First-principles data

compound & symmetry & system & method & calculated bandgap [eV] & experiment \\
\hline
AuCu$_{3}$ & Pmm2 & - & DFT-HSE06 & 0.0 & AuCu3 (phase not stated): band gap 0 eV (metallic, no gap) \\
OsO$_{4}$ & I$\bar{4}$2m & - & ωB97X & 9.5 & - \\
3C-SiC & F$\bar{4}$3m & (111) in-plane biaxial strain of +2%, no out-of-plane cell relaxation & PBE0 & 3.0 & unstrained SiC (F-43m): band gap 2.3 eV \\
ordered ZrTe$_{0.5}$Se$_{0.5}$ & P$\bar{1}$ & - & N12 & 0.0 & - \\